Computed values

When In3BP2As2 (Pmm2) is calculated with r2SCAN (remark: without LO-TO splitting), the highest optical phonon frequency at Γ is 585 cm^-1.
We ran PET-MAD-S 1.6+D3(BJ) (machine-learned potential) on In3Ga3WO12 (R3) (remark: without LO-TO splitting) and found that its highest optical phonon frequency at Γ is 891 cm^-1.
We ran MACE-MPA-0 (machine-learned potential) on InAlP2 (P-4m2) (under uniaxial strain of -1% in the [001] direction) (remark: without LO-TO splitting) and found that its highest optical phonon frequency at Γ is 394 cm^-1.
We ran MACE-MPA-0 (machine-learned potential) on Ba2CdHgTe4 (Pmn21) (remark: without LO-TO splitting) and found that its highest optical phonon frequency at Γ is 163 cm^-1.
When SrPbTi2O6 (P4mm) is calculated with PBEsol (remark: without LO-TO splitting), the highest optical phonon frequency at Γ is 774 cm^-1.
When tetragonal GeO2 (-0.5% (001) biaxial strain) is calculated with PBEsol (remark: without LO-TO splitting), the highest optical phonon frequency at Γ is 827 cm^-1. As measured, unstrained GeO2 (rutile-type, P42/mnm) has a highest zone-centre phonon of 873 cm⁻¹ (300 K, micro-Raman spectroscopy).
When AlInC3N6 (R3c) is calculated with MACE-MPA-0 (machine-learned potential) (remark: without LO-TO splitting), the highest optical phonon frequency at Γ is 2295 cm^-1.
When LiInO2 (P63/mmc) is calculated with PBEsol (remark: without LO-TO splitting), the highest optical phonon frequency at Γ is 910 cm^-1.
We ran MACE-MPA-0 (machine-learned potential) on Sc5InN6 (C2/m) (remark: without LO-TO splitting) and found that its highest optical phonon frequency at Γ is 610 cm^-1.
We ran PBEsol on TaMn2 Laves phase (+1.6% (0001) biaxial strain) (remark: without LO-TO splitting) and found that its highest optical phonon frequency at Γ is 300 cm^-1.
We ran r2SCAN on Mg2GeO4 (P-3m1) (remark: without LO-TO splitting) and found that its highest optical phonon frequency at Γ is 802 cm^-1. In experiments on Mg2GeO4 (Fd-3m), the highest zone-centre phonon is 777 cm⁻¹ (powder, Raman).
When ThPt2Si2 (I4/mmm) is calculated with PET-MAD-S 1.6 (machine-learned potential) (remark: without LO-TO splitting), the highest optical phonon frequency at Γ is 428 cm^-1.
When Pb2NbSnO6 (Pmm2) is calculated with MACE-MPA-0 (machine-learned potential) (remark: without LO-TO splitting), the highest optical phonon frequency at Γ is 797 cm^-1.
We ran PBE on AlNbO4 (Cmmm) (+1.6% (010) biaxial strain) (remark: without LO-TO splitting) and found that its highest optical phonon frequency at Γ is 769 cm^-1.
When KLaTi2O6 (Fm-3m) is calculated with LDA+U (remark: without LO-TO splitting), the highest optical phonon frequency at Γ is 865 cm^-1.
When Sn2Ge3SiN8 (Cm) (+1% (001) biaxial strain) is calculated with PBEsol (remark: without LO-TO splitting), the highest optical phonon frequency at Γ is 843 cm^-1.